Computed values

| crystal | symmetry | system | theory | remark | result | measured |
|---|---|---|---|---|---|---|
| TiPtSe2Te2 | Pm | neutral Ti vacancy, 24-atom cell, from the pure elements | MACE-MPA-0 (machine-learned potential) | doubtful: it includes the strain energy of another functional's geometry | energy of formation 2.98 eV | - |
| HfZr₃O₈ | No. 38 | - | HSE06@PBE | - | theoretical widest gap in the density of states around EF 6.177 eV; theoretical E_LUMO − E_HOMO 6.177 eV | - |
| WSTe | R3m | sheet, 4 layers | vdW-DF | doubtful | work function Φ 3.06 eV | - |
| Cd₂Hg₂MgZnTe₆ | No. 5 | - | PBEsol | doubtful: it relaxed to a cell whose proportions differ from the given one's by over 8% | conduction-band effective mass 0.04 m_e | - |
| WMoO₄ | No. 187 | Bi on the W site, site fraction 1/4 | PBE+D3(BJ) | - | a 2.909 angstrom; c-axis lattice parameter 9.889 angstrom; ⟨d⟩ from the doped site to its 6 NNs 2.291 angstrom; relative change in volume per atom 4.974 % | - |
| 1T-hafnium(IV) selenide | No. 164 | nanosheet, 4-layer | HSE06@PBE | - | theoretical energy band gap 1.30 eV | bulk HfSe2 (P-3m1): band gap = 1.1 eV |
| In₂Al₅As₇ | No. 119 | neutral Al on the As site (site 4 of 4), relative to the pure elements, supercell of 28 atoms | PET-OMat-S+D3(BJ) (machine-learned potential) | - | energy of formation 3.52 eV | - |
| NbSi₂C₃ | No. 156 | (112̄0) facet, t_film = 7.9 Å | PBEsol | - | surface energy γ 2.17 J/m2 | - |
| VZn3 | Pm-3m | In substituting for Zn, 1 in 24 | LDA | - | energy of substitution 0.40 eV | - |
| Cu₃BrI₂ | No. 44 | - | PBE | doubtful | εs 9.6 | - |
| SnSi3 | P3m1 | (11-20) surface, 4.1 Å film, hydrogen-capped | SCAN | - | CBM depth below vacuum 2.77 eV | - |
| MgSnN2 | R3m | - | LDA | - | V/N 13.7 Å3/atom | - |